DFT results

Ag1 F6 Mn3 O2 in P2_1/c / DFT (r2SCAN) / computed gap between filled and empty bands at the mesh's k-points, which can be wider than the band gap (0 if under 0.1 eV) 0.26 eV
Bi1 Ca1 La2 O6 in R-3 / DFT (PBEsol) / density 6.372 g/cm³ / mean distance to the nearest neighbour 2.280 Å / lattice constant a 6.029 Å / lattice constant c 15.47 Å / mean distance from the Ca site to its 6 nearest neighbours 2.313 Å
F2 I1 K1 in R-3m / DFT (PBEsol) / mean electron effective mass 2.14 electron masses
ordered Sn0.3Ge0.6Si0.1 in R3m, +1% biaxial strain in the (0001) plane / MACE-MPA-0 (machine-learned potential) / energy relative to the unstrained cell 1.776 meV/atom / mean in-plane stress, positive in tension 1.055 GPa
NbFeSb half-Heusler / PBE+U / computed smallest direct gap 1.224 eV
La1 Na1 O6 Zr2 in P4/mmm / DFT (PBE) (remark: doubtful) / hole mass (harmonic mean over directions) 1.647 m_e
Ge1 Se1 Sn1 Te1, 2D slab, +1.6% uniaxial strain in its plane, at right angles to a shortest lattice vector / PBE+D3(BJ) / energy relative to the unstrained cell 0.544 meV/atom / uniaxial stress, positive in tension 0.212 N/m
Cs1 Hg1 Sb1 in P6_3/mmc / PET-MAD-S 1.6+D3(BJ) (machine-learned potential) (remark: without LO-TO splitting) / highest zone-center phonon frequency 136 cm⁻¹
F6 K2 Li1 Mn1 in I4/mmm / DFT (r2SCAN) / net magnetic moment 0.00 μB per atom
N6 Nb4 Ta1 Zr1 in P3m1, +1.5% biaxial strain in the (0001) plane, other dimensions held / DFT (PBEsol) / mean distance to the nearest neighbour 2.211 Å / shortest distance from Nb to its first shell of neighbours 2.186 Å / longest distance from Nb to its first shell of neighbours 2.241 Å
Al5 Co1 W2 in P4/mmm / DFT (PBEsol) / density of states within about 0.2 eV of the Fermi level 0.425 states/eV per atom / spin polarisation near the Fermi level -55.35 % / largest spin moment on one atom 1.257 μB
Co2 Ge1 Ni1 Si1 in P-6m2, +1.5% biaxial strain in the (0001) plane / DFT (PBE) / lattice constant a 3.846 Å / lattice constant c 4.938 Å / density 7.277 g/cm³ / mean distance to the nearest neighbour 2.360 Å / shortest distance from Ge to its first shell of neighbours 2.469 Å / longest distance from Ge to its first shell of neighbours 2.535 Å
CdI2-type HfSe2, +3% biaxial strain in the (0001) plane / DFT (LDA) / volume 24.5 Å³ per atom
Mn3 N1 Ni1 in P4/mmm, -0.5% uniaxial strain along [110] / DFT (PBEsol) / volume 10.1 Å³ per atom [experimental value: unstrained Mn3 N1 Ni1 (Pm-3m): volume = 11.74 Å³/atom (diffraction)]
Ba2F3Cl in R3m / DFT (r2SCAN) / mean electronic relative permittivity 2.389 / long-wavelength refractive index (mean over directions) 1.546 / birefringence (extraordinary less ordinary index) -0.006
Mo1 S2 Se2 W1, 2D slab, +1.6% biaxial strain in its plane / DFT (PBEsol) / energy relative to the unstrained cell 6.964 meV/atom / mean in-plane stress, positive in tension 2.421 N/m
Al2 Ga1 In1 O6 in Cm / SevenNet-0 (machine-learned potential) / lowest optical phonon at the zone centre (negative if imaginary) 93.61 cm⁻¹
Nowotny–Juza LiZnN / DFT (LDA) / shear modulus (Hill average) 101.6 GPa / Young's modulus (Hill average) 245.4 GPa / elastic constant C11 315.0 GPa / elastic constant C12 52.68 GPa / elastic constant C44 85.56 GPa
ordered Bi2Se0.5Te2.5, 2D slab / DFT (PBEsol) (remark: doubtful: the k-points may have missed a band edge, or a crossing of bands) / computed band gap 0.82 eV
Be3 F9 Mn1 Rb1 in P-6c2 / PBE+U / formation energy -3.41 eV per atom
Br2 Cd1 Cl2 Zn1 in Cm / r2SCAN+D3(BJ) / mean electron effective mass 0.33 electron masses
hcp Ta in P63/mmc / DFT (PBE) / volume 18.7 Å³ per atom [experimental value: Ta (P-421m): volume = 18.34 Å³/atom (diffraction)]
Mg1 O6 Zn5 in Cm / SevenNet-0 (machine-learned potential) / lowest optical phonon at the zone centre (negative if imaginary) 80.10 cm⁻¹
ordered SnS0.25Te1.75, 2D slab, on the lattice of Mo4STe7 / DFT (PBE) / computed band gap 0.00 eV